According to PBE+D3(BJ), Sb₂Se₂Te (R3̄m) (+3% biaxial strain in the (0001) plane) has a lattice constant a of 4.232 Å, a lattice constant c of 27.62 Å, a density of 6.151 g/cm³, a mean distance to the nearest neighbour of 2.908 Å, a shortest distance from Te to its first shell of neighbours of 3.157 Å and a longest distance from Te to its first shell of neighbours of 3.157 Å. Experimentally, unstrained Sb2Se2Te (tetradymite type, R-3m) has a = 4.105 Å.

At the PBEsol level, WMg (Cmmm) (-2% biaxial strain in the (010) plane) shows a longest distance from Mg to its first shell of neighbours of 3.288 Å and a strain normal to the (010) plane of 1.318 %.

At the PBE level, AuSbS₂ (C2/m) (at 1 GPa) (remark: doubtful) shows a mean Fermi velocity of 8.150 10⁵ m/s.

According to r2SCAN, ScCu2 (I4/mmm) (+1.6% biaxial strain in the (001) plane) (remark: without LO-TO splitting) has a highest zone-center phonon frequency of 266 cm-1.

At the MACE-MPA-0 (machine-learned potential) level, α-GaN shows a shear modulus (Hill average) of 102.0 GPa, a Young's modulus (Hill average) of 251.1 GPa, an elastic constant C11 of 309.8 GPa, an elastic constant C12 of 103.0 GPa, an elastic constant C13 of 56.24 GPa and an elastic constant C33 of 346.5 GPa. In the lab, it shows a shear modulus of 121 GPa (hexagonal, Voigt average of measured single-crystal stiffnesses), a Young's modulus of 308 GPa (single crystal), a C11 of 390 GPa (298 K), a C12 of 145 GPa (wurtzite, single crystal, bulk), a C13 of 106 GPa (single crystal, 300 K) and a C33 of 398 GPa (single crystal, 300 K).

According to PBEsol, Al₆P₅N (P31m) (-1.2% biaxial strain in the (0001) plane) has a lowest optical phonon at the zone centre (negative if imaginary) of 106.8 cm⁻¹, a mean electronic relative permittivity of 8.471 and a long-wavelength refractive index (mean over directions) of 2.911.

According to SevenNet-l3i5 (machine-learned potential), Hf2TiO6 (Immm) has a volume of 10.4 Å³/atom.

At the PBEsol level, AgAl3 (P4/mmm) shows a density of states within about 0.2 eV of the Fermi level of 0.308 states/eV per atom.

At the GFN1-xTB (tight binding) level, Mo4S3Se5 (P3m1) (-1.6% biaxial strain in the (0001) plane) (remark: doubtful: it relaxed to a cell whose proportions differ from the given one's by over 8%) shows a volume of 18.8 Å³/atom.

According to revTPSS, anatase-type SnO2 (I41/amd) has a volume of 13.9 Å³/atom. When SnO2 (P42/mnm) is measured, the volume is 11.91 Å³/atom (diffraction).

At the PBEsol level, AlScLa₂O₆ (P6̄m2) (on the lattice of Y2ScAlO6) (remark: without LO-TO splitting) shows a highest zone-center phonon frequency of 921 cm-1.

According to LDA, TiZrO₄ (Pc) (remark: doubtful) has a hole mass (harmonic mean over directions) of 2.700 m_e.